Calculated properties

formula; symmetry; case; experimental value; method; result
(0001)-oriented rhombohedral GaAlO3 surface; R-3, #148; t_film = 13.4 Å; GaAlO3 (alloy, R-3c): band gap = 6.45 eV (film, XPS energy-loss onset); WC; calculated E_g (direct) 3.521 eV
NbMoN2; P-6m2; -; -; DFT (PBE); DOS near E_F (about ±0.4 eV) 0.411 states/eV per atom
ThPd; Pnma; Au substituting for Pd, 1 in 16; -; r2SCAN meta-GGA; DOS near E_F (about ±0.4 eV) 0.831 states/eV per atom
tetragonal SrCuNiAs2; I-4m2, #119; -; -; DFT (PBEsol); volume per atom 17.7 Å³/atom